Computed values

ordered CsBeBr0.5Cl2.5 [#8]
functional: r²SCAN
density: 3.034 g/cm³
mean distance to the nearest neighbour: 2.336 Å
lattice constant a: 11.50 Å
lattice constant b: 9.070 Å
lattice constant c: 5.680 Å
β of the conventional cell: 91.33 °

NiCu2Al3 [#164]
functional: r²SCAN
resistivity at 300 K: 6.3 μΩ cm

CaSc2Ni3 [#123]
functional: HSE12s
volume: 17.2 Å³ per atom

TaP [I41md], -1.6% biaxial strain in the (001) plane
functional: vdW-DF2
volume: 16.7 Å³ per atom

LiAuH2 [#166], -3% uniaxial strain along [11-20]
functional: LDA
energy relative to the unstrained cell: 1.647 meV/atom
uniaxial stress, positive in tension: -1.664 GPa

Ba2AgAuSb2 [#7], -0.5% uniaxial strain along [100]
functional: SevenNet-0 (machine-learned potential)
remark: without LO-TO splitting
highest zone-center phonon frequency: 133 cm⁻¹

CsLiMgS2 [#119]
functional: PBEsol on HSE06 bands+SOC
remark: doubtful: the result may have an error that comes from the set-up or the analysis
electron mobility at 300 K (mean over directions): 51.65 cm²/(V s)
electron mobility at 300 K (in the basal plane): 54.67 cm²/(V s)
electron mobility at 300 K (along c): 45.62 cm²/(V s)

ScInW2O8 [P-3m1], at 8 GPa
functional: LDA
calculated band gap: 2.11 eV

alpha-AuO2F6, at 3 GPa
functional: CHGNet 0.3.0+D3(BJ) (machine-learned potential)
volume: 12.6 Å³ per atom
measured: AuO2F6 (P-1) at ambient pressure: volume = 13.06 Å³/atom (diffraction)

Al6P5As [P-4m2], -1.6% uniaxial strain along [001]
functional: GGA-PBEsol
energy relative to the unstrained cell: 1.326 meV/atom
uniaxial stress, positive in tension: -1.226 GPa

TiRhCu2 [#123]
functional: SG4
formation energy: -0.29 eV per atom

CsCuC2 [#131]
functional: r2SCAN-L
formation energy: 0.11 eV per atom